{"compound": "Cu2Sb-type AlMnGe (100)", "space_group": "P4/nmm", "system": "thickness t = 5.8 Å", "method": "PBE", "remark": "doubtful: it includes the strain energy of another functional's geometry", "E_surf [J m-2]": 1.44}
{"compound": "chalcopyrite SnCdAs2", "method": "PBE", "formation energy from the elements [eV per atom]": -0.14, "expt.": "formation enthalpy = -60.7 kJ/mol"}
{"compound": "tetragonal AlGaIn2N4", "space_group": "I-4", "system": "O_i^{0} center, 32 atoms per supercell, pure elements as reference", "method": "LDA", "remark": "doubtful: it includes the strain energy of another functional's geometry", "formation energy [eV]": 0.09}
{"compound": "NaCl-type NaI", "system": "v_I^{0} center, 32-atom simulation cell", "method": "mBJ", "calculated max. energy gap near EF [eV]": 3.111, "calculated energy gap between occupied and unoccupied states [eV]": 2.346, "expt.": "undoped NaI (Fm-3m): band gap = 5.9 eV (at an uncertain temperature)"}
{"compound": "zinc blende InN (110)", "system": "thickness t = 16.1 Å", "method": "r2SCAN", "mean distance to the closest neighbouring atom [Å]": 2.139, "z_max − z_min of the slab's atomic positions [Å]": 14.24, "shortest interatomic distance d_min [Å]": 2.063}
{"compound": "orthorhombic V3TiO8", "space_group": "Immm", "method": "PBE", "formation energy from the elements [eV per atom]": -2.49}
{"compound": "diamond cubic Si", "space_group": "Fd-3m", "method": "PET-MAD-S 1.6 (machine-learned potential)", "longitudinal wave velocity of the polycrystalline aggregate [km s⁻¹]": 8.355, "polycrystalline shear wave velocity [km s⁻¹]": 4.923, "Debye temperature from elastic constants [K]": 596.5, "expt.": "longitudinal speed of sound = 9 km/s (cubic), transverse speed of sound = 5.39 km/s (single crystal), Debye temperature = 625 K (diamond, mean value)"}
{"compound": "MnAu2", "space_group": "I4/mmm", "system": "neutral Mn vacancy, 27-atom cell, Mn-rich", "method": "PBE", "formation energy [eV]": 1.07}
{"compound": "monoclinic HgCd5S6 (010)", "space_group": "Cm", "system": "thickness t = 18.9 Å", "method": "PBE0@PBE", "calculated VBM–CBM gap [eV]": 2.64}
{"compound": "rhombohedral KRbH2 (11-20)", "space_group": "R-3m", "system": "thickness t = 6.2 Å", "method": "PBE+D3(BJ)", "E_vac − E_CBM [eV]": 1.14}
{"compound": "GaBiS3", "system": "two-dimensional crystal", "method": "LDA", "VBM depth below vacuum [eV]": 6.14}
{"compound": "trigonal Al2GaSb3", "space_group": "P3m1", "system": "Zn_Al center (site 1 of 2), doped with 12.5% zinc", "method": "PBE", "unit-cell parameter a [Å]": 4.389, "c-axis lattice parameter [Å]": 10.80, "average distance from the impurity site to the 4 nearest atoms [Å]": 2.654, "atomic volume change ΔΩ/Ω0 [%]": -0.501}